Simulation summary

Within r²SCAN, zinc-blende BN (-2% isotropic strain within the (001) plane) is found to have an atomic volume of 5.7 A^3/atom. Experiment gives unstrained BN (F-43m) a volume of 5.91 Å³/atom (diffraction).
Within GGA-PBEsol, ZnS in P6$_{3}$mc is found to have an atomic volume of 19.2 A^3/atom. In experiments on ZnS (P63mc), the volume is 19.78 Å³/atom (16-layer polytype, diffraction).
Within GGA-PBEsol, NiAuGe$_{2}$ in Pmn2$_{1}$ is found to have an atomic volume of 16.4 A^3/atom.
YScGaN$_{3}$ in P3m1 (-2% isotropic strain within the (0001) plane) was studied in GGA-PBE, where its atomic volume equals 11.6 A^3/atom.
Within PET-MAD-S 1.6 (machine-learned potential), monoclinic HfO2 in P21/c (-1.2% biaxial strain in the (001) plane) is found to have an atomic volume of 11.4 A^3/atom. As measured, unstrained HfO2 (P21/c) has a volume of 11.53 Å³/atom (diffraction).
Within GGA-PBEsol, Cu$_{2}$S in Pn-3m is found to have an atomic volume of 19.5 A^3/atom. Measurements on Cu2S (P43212) find a volume of 15.02 Å³/atom (diffraction).
Within GGA-PBEsol, Sr$_{2}$NbSnO$_{6}$ in P4/mmm is found to have an atomic volume of 13.9 A^3/atom.
In$_{3}$GaTe$_{2}$Se$_{2}$ in P3m1 (uniaxial strain ε = -3% along [1-100]) was studied in PBE+D3(BJ), where its atomic volume equals 30.5 A^3/atom.
Within rev-vdW-DF2, TiW$_{2}$S$_{3}$Se$_{3}$ in P3m1 is found to have an atomic volume of 19.3 A^3/atom.
In$_{2}$TeSe in Cm (uniaxial strain ε = -2.4% along [100]) was studied in PBE+D4, where its atomic volume equals 32.2 A^3/atom.
Within SevenNet-l3i5 (machine-learned potential), ZnGaPS in R3m (-1.5% isotropic strain within the (0001) plane) is found to have an atomic volume of 20.2 A^3/atom.
Within GGA-PBEsol, FePtPdNi in Pmmm is found to have an atomic volume of 13.1 A^3/atom.